First-principles data

Au2O8Sr5 (I4/mmm); r2SCAN; volume per atom 15.1 Å³/atom [observed: Au2O8Sr5 (F222): volume = 14.97 Å³/atom (diffraction)]
As4BeCdSi2 (I-4), point defect Ir_{Si}; the study of a defect (r2SCAN, against HSE06's band edges); defect formation energy at mid-gap under the most favorable growth conditions 2.35 eV
orpiment (As2S3), (010) facet; r2SCAN+rVV10; ionization potential (IP) 6.03 eV
Cl3CsLi2 (Pbcn); r2SCAN; volume per atom 26.0 Å³/atom